Calculated properties

HSE06 hybrid DFT predicts that Ga1 La3 O1 [No. 12] (remark: doubtful: it includes the strain energy of another functional's geometry) has an E_form of -1.41 eV/atom.
r2SCAN meta-GGA gives a substitutional Ru impurity at the Ta site (site 1 of 2) in triclinic BiTaO4 (1 in every 4 substituted) a net μ_spin per cell of 3 μ_B.
r2SCAN meta-GGA predicts that As2 Ga1 In3 Sb2 [No. 38] has an E_form of -0.23 eV/atom.
HSE06 hybrid DFT gives the (100) surface of SrAg2GaSi [I4mm] (8.9 Å film) a theoretical bandgap of 0.00 eV.
WC gives the (11-20) Mg1 S2 Sc1 surface [No. 166] (slab thickness = 3.6 Å) (remark: doubtful: it includes the strain energy of another functional's geometry) a surface energy γ of 1.02 J/m2.
MVS gives a neutral vacancy on the W sublattice in C1 N2 Ta2 W1 [No. 1] (supercell size: 36 atoms) a density of states within about 0.4 eV of the Fermi energy of 0.202 states/eV per atom.
r2SCAN meta-GGA gives a substitutional vanadium impurity at the Hf site in Hf1 O4 Si1 [No. 141] (12.5% V substitution) a net μ_spin per cell of 1 μ_B and a largest local spin magnetic moment μ_spin of 0.967 μ_B.
Stillinger-Weber (force field) gives Cd2Zn3S2Te3 [R3m] (remark: without LO-TO splitting) a highest phonon wavenumber at q = 0 (without LO–TO splitting) of 416 cm^-1.
HSE06 hybrid DFT predicts that Pt1 S3 Se1 Sn1 [No. 12] has a length of lattice vector a of 12.47 Å, a unit-cell parameter b of 7.267 Å and a unit cell dimension c of 7.356 Å.
HSE03 predicts that a substitutional O impurity at the N site in Au1 Ba8 N2 [No. 2] (1 in every 6 substituted) has a density of states within about 0.4 eV of the Fermi energy of 0.804 states/eV per atom.
HSE06 hybrid DFT gives the (11-20) surface of Ca3InO [P63/mmc] (13.7 Å film) a density of states within about 0.2 eV of the Fermi energy of 0.508 states/eV per atom.
HSE06 hybrid DFT predicts that a substitutional Se impurity at the O site (next to 1 Ge and 1 Hf) in Ge2 Hf1 O9 Sr3 [No. 164] (1 in every 27 substituted) has a length of lattice vector a of 5.670 Å, a unit cell dimension c of 6.896 Å, an average distance from the dopant site to its 2 nearest neighbors of 2.426 Å and a relative variation of the volume per atom of 5.646 %.
r²SCAN+rVV10 gives a neutral Se vacancy (site 1 of 4) in Ta3ReSe8 [Imm2] (24-atom cell) an average outward relaxation of the first-neighbor shell around the defect of -0.052 Å and a displacement d_max of the most displaced host atom of 0.070 Å.
r2SCAN meta-GGA predicts that the (001) surface of HT-TiPtGe [Pnma] (3.7 Å film) has a density of states within about 0.2 eV of the Fermi energy of 1.000 states/eV per atom.
r2SCAN meta-GGA gives a substitutional Ir impurity at the Zn site (site 2 of 3) in Mo2 O9 Zn3 [No. 11] (1 in every 6 substituted) a length of lattice vector a of 7.809 Å, a unit-cell parameter b of 7.034 Å, a unit cell dimension c of 8.716 Å, an average distance from the dopant site to its 5 nearest neighbors of 2.073 Å and a relative variation of the volume per atom of 1.666 %.
HISS gives the (11-20) La5 N1 S4 surface [No. 166] (slab thickness = 6.0 Å) a workfunction of 2.15 eV.
r2SCAN meta-GGA predicts that tetragonal CsAgCl2 has a volume of 31.6 A^3/atom. In the lab, CsAgCl2 (Cmcm) shows a volume of 29.84 Å³/atom (diffraction).
AM05 gives the (110) surface of CuBiSF2 [Cmcm] (3.7 Å film) an E_vac − E_VBM of 5.56 eV.
DFT-LDA gives a neutral native K interstitial in F4 K1 Mn1 [No. 14] (24-atom supercell, referenced to the pure elements) (remark: doubtful: it includes the strain energy of another functional's geometry) a defect formation enthalpy ΔHf of -1.17 eV.
GGA-PBEsol predicts that Al1 Cu4 In1 Sc6 [No. 139] has an E_form of -0.34 eV/atom.
DFT-LDA predicts that a substitutional As impurity at the Cu site in L12 PdCu3 (3.7% As substitution) has a density of states within about 0.4 eV of the Fermi energy of 0.313 states/eV per atom.
r2SCAN meta-GGA predicts that Cd1 Hg4 Mg1 S6 [No. 8] has a polycrystalline transverse sound velocity of 1.608 km/s and a Debye temperature ΘD from the average sound velocity of 183.8 K.
optB86b-vdW gives a 2D sheet of Br1 O1 Yb1 [No. 129] (N = 2 layers) (remark: 4f levels left out) an E_vac − E_VBM of 7.28 eV.
PET-MAD-S 1.6 (machine-learned potential) predicts that C2 P1 Sn1 Ta4 [No. 187] has a lowest optical phonon frequency at Γ (imaginary shown as negative) of 64.82 cm^-1.